Compound	Space group	Case	measured	Theory	Remark	Result
FePt3Ni8	P2/m	neutral V_Ni (site 1 of 5), calculated in a cell of 24 atoms	-	PBEsol+DMFT	-	maximum long-time d-shell magnetic moment in the paramagnetic phase 2.751 μB; largest instantaneous d-electron local moment 2.927 μB
CaAg3Ga3 (010) surface	P21/m	8.7 Å thick film	-	DFT (r2SCAN)	doubtful	density of states N(E) averaged over approximately EF ± 0.2 eV 0.399 states/eV per atom
CaZnCl4	I41/a	-	-	SevenNet-0 (machine-learned potential)	-	E_f -1.82 eV per atom
NbAsSe5	-	Ta_Nb in a sheet, 1 of 4 replaced	-	DFT-LDA	doubtful: the k-mesh, or the interpolation on it, may be too coarse	WF 4.98 eV
LaNiGeN (100) surface	P4/nmm	7.6 Å thick film	-	r²SCAN+rVV10	-	density of states N(E) averaged over approximately EF ± 0.2 eV 0.536 states/eV per atom
SrHfP2	R3m	-	-	PET-MAD-S 1.6 (machine-learned potential)	-	single-crystal elastic constant C44 48.55 GPa; Poisson's ratio νH in the Hill approximation 0.239; polycrystalline longitudinal sound velocity 4.969 km s⁻¹; transverse wave speed cT in a polycrystalline solid 2.909 km s⁻¹; elastic Debye temperature θD 338.2 K
ScAgSnS4	Imma	-	-	DFT (PBEsol)	-	Voigt–Reuss–Hill shear modulus 23.28 GPa; Hill-averaged Young's modulus 63.23 GPa; Poisson's ratio νH in the Hill approximation 0.358; polycrystalline longitudinal sound velocity 4.901 km s⁻¹; transverse wave speed cT in a polycrystalline solid 2.304 km s⁻¹; elastic Debye temperature θD 277.1 K
CaYTeSe (11-20) surface	R3m	6.3 Å thick film	-	DFT-LDA	-	WF 3.15 eV
Zr3Ti2TaN6 (010) surface	C2/m	14.0 Å thick film	-	HISS	doubtful: it includes the strain energy of another functional's geometry	γ_surf 2.65 J m-2
Pd2AuTe6 (10-10) surface	P-31m	12.3 Å thick film	-	hybrid DFT (HSE06)	-	WF 5.01 eV
Li3AcAsP	C2/m	-	-	DFT (PBEsol)	-	bulk modulus B 54 GPa
ordered MgGe0.5Si0.5N2 (110) surface	Pmn21	8.4 Å thick film	-	DFT (r2SCAN)	-	VBM depth below vacuum 4.63 eV
PtNi3 (11-20) surface	R-3m	3.9 Å thick film	-	hybrid DFT (HSE06)	-	WF 4.53 eV
GaSn2Bi (110) surface	I-42d	6.8 Å thick film	-	WC	-	density of states N(E) averaged over approximately EF ± 0.2 eV 0.242 states/eV per atom
Rb2MgFeH6	P-3m1	-	-	PET-OMat-S (machine-learned potential)	-	single-crystal elastic constant C44 5.76 GPa; Poisson's ratio νH in the Hill approximation 0.257; polycrystalline longitudinal sound velocity 3.713 km s⁻¹; transverse wave speed cT in a polycrystalline solid 2.125 km s⁻¹; elastic Debye temperature θD 281.5 K
LuVO3 perovskite	-	-	-	vdW-DF2	-	calculated Eg 0.00 eV
CsCl-type YAl (110) surface	-	10.1 Å thick film	-	DFT-LDA	doubtful: it includes the strain energy of another functional's geometry	γ_surf 1.30 J m-2
Ga4Al4N7As	Cm	neutral V_N (site 2 of 7), calculated in a cell of 32 atoms	-	DFT (r2SCAN)	-	density of states N(E) averaged over approximately EF ± 0.4 eV 0.073 states/eV per atom
Au3In2Sn	P21/m	-	-	HSE03	-	density of states N(E) averaged over approximately EF ± 0.4 eV 0.282 states/eV per atom
Ta2AlC	R3m	neutral Ta_i, calculated in a cell of 28 atoms	-	HISS	-	density of states N(E) averaged over approximately EF ± 0.4 eV 0.272 states/eV per atom
Cu2SnCl6	R-3	-	-	rVV10	-	calculated minimum direct band gap 0.230 eV
Cs2BaCd2S4	C2/m	-	-	DFT (PBEsol)	-	E_f -1.20 eV per atom
La2Rh3AuSb4	P-4m2	neutral Au-on-Sb antisite (site 3 of 3), 30-atom cell, from the pure elements	-	DFT (PBEsol)	-	E_form 1.73 eV
cubic antiperovskite Ca3GeO	Pm-3m	Ta_Ca, 1 of 24 replaced	-	mBEEF	-	total magnetization of the cell 3 μB; largest local magnetic moment (spin contribution) 1.778 μB
Zr5Pb3Se	P63/mcm	P_Se, 1 of 4 replaced	-	hybrid DFT (HSE06)	-	density of states N(E) averaged over approximately EF ± 0.4 eV 0.367 states/eV per atom
ordered BeSn0.5Si0.5P2 (100) surface	I-4	10.5 Å thick film	-	DFT-LDA	-	VBM depth below vacuum 4.96 eV
Sc2SbS	R-3m	Te_S, 1 of 7 replaced	-	DFT (PBEsol)	-	density of states N(E) averaged over approximately EF ± 0.4 eV 0.446 states/eV per atom
lithia	P42/mnm	P_O, 1 of 8 replaced	-	PBEsol+SOC	doubtful: the moment doesn't fit the electron count, so bands are partly filled on this k-mesh	total magnetization of the cell 0.647 μB; largest local magnetic moment (spin contribution) 0.207 μB; maximum absolute site-resolved orbital moment m_orb 0.001 μB
PdCu2 (001) surface	I4/mmm	17.8 Å thick film	-	DFT (r2SCAN)	-	average nearest-neighbor distance ⟨dNN⟩ 2.504 Å; height difference between the highest and lowest nuclei in the film 16.30 Å; minimum interatomic distance 2.446 Å
La2Pd4GaAs3	C222	In_Pd (site 3 of 3), 1 of 12 replaced	-	DFT (r2SCAN)	-	density of states N(E) averaged over approximately EF ± 0.4 eV 0.407 states/eV per atom
tantalum diselenide	Cmce	two-dimensional structure, layer number N = 1	TaSe2 (P63/mmc): work function = 5.5 eV (film, 4 layers, in-situ ultraviolet photoemission)	HSEsol+SOC	-	WF 5.56 eV
In3Al3Se2Te4	Cm	-	-	DFT (r2SCAN)	doubtful: it includes the strain energy of another functional's geometry	E_f -0.53 eV per atom